First-principles data

At the HSE06+D3 level, L12 ThRh₃ shows a volume of 16.3 Å³/atom. In the lab, it shows a volume of 17.73 Å³/atom (diffraction). At the rVV10 level, orthorhombic LuFeO₃ [Pnma, No. 62] shows a spin moment of Fe of 3.48 μB. Experimentally, LuFeO3 (P63cm) has an ordered moment of 2.84 μB (for Fe, at 6 K, by neutron diffraction, on a bulk sol-gel sample). At the DFT-PBE level, cubic Sc₂O₃ [Ia-3, No. 206] (remark: of the electrons alone, at long wavelengths) shows a refractive index of 2.14 and a birefringence of 0.000. Measurements on it find a refractive index of 1.9943 (single crystal, at 589.3 nm, small-prism refractometry). At the rev-vdW-DF2 level, H₃PO₄ [P2₁/c, No. 14] shows a lattice constant a of 5.782 Å, a lattice constant b of 4.785 Å, a lattice constant c of 11.536 Å and a cell angle β of 95.39 degrees. At the PBE0 level, Co3O4 [Fd-3m] shows a volume of 9.3 Å³/atom. Experiment gives it a volume of 9.43 Å³/atom (296 K, diffraction). According to G0W0@r2SCAN, plus r2SCAN's shift by spin-orbit coupling, ZrSe₃ [P2₁/m, No. 11] (based on the r²SCAN-rVV10 crystal structure) has a calculated least direct gap of 1.47 eV. According to RPBE, zinc-blende ZnSe [F-43m] (remark: of the electrons alone, at long wavelengths) has a refractive index of 2.68 and a birefringence of 0.000. Experimentally, it has a refractive index of 2.62 (average index, visible). At the r2SCAN+rVV10 level, Na2Te [Fm-3m] shows a cohesive energy of 2.69 eV per atom. As measured, Na2Te (Fm-3m) has a cohesive energy of 2.52 eV per atom (heats of formation). At the MS2 level, MnSiO₃ [P2₁/c, No. 14] shows a bulk modulus of 93 GPa. Experiment gives MnSiO3 (P21/c) a bulk modulus of 102 GPa (clinopyroxene P21/c). According to MACE-MPA-0 (a learned potential that was trained on PBE), at its own relaxed structure and not DFT's, atokite (Pd₃Sn) has a volume of 16.7 Å³/atom. In the lab, it shows a volume of 15.71 Å³/atom (diffraction). At the optB86b-vdW level, NaBH4 [P42/nmc] shows a formation energy of -0.35 eV/atom. In experiments on NaBH4 (Fm-3m), the formation enthalpy is -188.6 kJ/mol (298 K). At the DFT-r2SCAN level, orthorhombic CsPbBr3 [Pnma] shows a bulk modulus of 19 GPa. Experimentally, it has a bulk modulus of 17.5 GPa (orthorhombic perovskite, 300 K, high-pressure synchrotron powder XRD). At the rev-vdW-DF2 level, AuGa₂ [Fm-3m, No. 225] shows an isotropic shear modulus of 16.4 GPa, an isotropic Young's modulus of 45.6 GPa, an isotropic Poisson's ratio of 0.391, an elastic constant C11 of 84.1 GPa, an elastic constant C12 of 62.5 GPa and an elastic constant C13 of 62.5 GPa. According to B3LYP, LuCd₄O(BO₃)₃ [Cm, No. 8] has a lattice constant a of 7.997 Å, a lattice constant b of 15.928 Å, a lattice constant c of 3.491 Å and a cell angle β of 100.21 degrees. According to BEEF-vdW, AlSb has a longitudinal speed of sound of 4.63 km/s, a transverse speed of sound of 2.68 km/s and a Debye temperature of 282 K. Measurements on AlSb (F-43m) find a longitudinal speed of sound of 4.85 km/s (298 K), a transverse speed of sound of 2.84 km/s and a Debye temperature of 292 K (referred to 0 K). At the DFT-r2SCAN level, alpha-MnMoO₄ shows a formation energy of -2.15 eV/atom. As measured, it has a formation enthalpy of -290.7 kcal/mol (298 K). According to DFT (LDA), rhombohedral Ni₃S₂ has a magnetic moment of 0.00 μB/atom. At the rev-vdW-DF2 level, tolbachite (CuCl₂) shows a calculated least direct gap of 0.51 eV. According to revTPSS, antifluorite Na₂O has a calculated least direct gap of 1.98 eV. At the DFT-PBEsol level, CuAl2-type FeGe₂ shows a lattice constant a of 5.816 Å and a lattice constant c of 4.873 Å. In the lab, FeGe2 (I4/mcm) shows a = 5.89, c = 4.936 Å (4.2 K, neutron powder diffraction). According to PBE+U, tephroite (Mn₂SiO₄) has a calculated least direct gap of 2.65 eV. At the AM05 level, IrS₂ [Pnma, No. 62] shows a lattice constant a of 19.712 Å, a lattice constant b of 3.572 Å and a lattice constant c of 5.600 Å. Experimentally, it has a = 19.791, b = 3.567, c = 5.624 Å (diffraction, on the paper's own axes). At the LAK level, InNbO₄ [P2/c, No. 13] shows an isotropic shear modulus of 63.2 GPa, an isotropic Young's modulus of 169 GPa, an isotropic Poisson's ratio of 0.339, an elastic constant C11 of 267 GPa, an elastic constant C12 of 146 GPa and an elastic constant C13 of 154 GPa. At the DFT-r2SCAN level, Ni3P [I-4] shows a volume of 10.7 Å³/atom. Experiment gives Ni3P (I-4) a volume of 10.98 Å³/atom (diffraction). According to DFT-PBE, omeiite (OsAs₂) has a volume of 17.4 Å³/atom. Experimentally, it has a volume of 16.82 Å³/atom (diffraction). According to optB86b-vdW, ilmenite-type NiTiO₃ has a formation energy of -2.25 eV/atom. Measurements on it find a formation enthalpy of -1201 kJ/mol (298 K). At the LC-ωPBE level, LiSrBO3 [P21/c] (on the r2SCAN structure) shows a calculated band gap of 11.76 eV. Measurements on LiSrBO3 (P21/c) find an optical gap of 5.81 eV (powder, Gd-doped phosphor study, sol-gel, diffuse reflectance). According to DFT-HSE06, CsTmZnTe₃ [Cmcm, No. 63] has a formation energy of -1.28 eV/atom. At the SCAN level, Mg₃Al₂Si₃O₁₂ [Ia-3d, No. 230] shows a bulk modulus of 180 GPa. In the lab, Mg3Al2Si3O12 (Ia-3d) shows a bulk modulus of 171 GPa (pyrope, 300 K, synthetic sample, K' refined). According to r2SCANh, La2O2(SO4) [C2/c] has a lattice constant a of 14.385 Å, a lattice constant b of 4.282 Å, a lattice constant c of 8.375 Å and a cell angle β of 107.05 degrees. When it is measured, a = 14.349, b = 4.285, c = 8.386 Å (powder, neutron and X-ray diffraction, on the paper's own axes). According to HSE06+D3, delta-TiH₂ [Fm-3m, No. 225] has a lattice constant a of 4.306 Å. Measurements on it find a = 4.475 Å (cubic, 300 K). At the vdW-DF3-opt2 level, L12 Ni₃Al shows a longitudinal speed of sound of 6.41 km/s, a transverse speed of sound of 3.44 km/s and a Debye temperature of 505 K. When it is measured, the Debye temperature is 438 K (single crystal, from elastic constants, from elastic moduli, Leibfried method).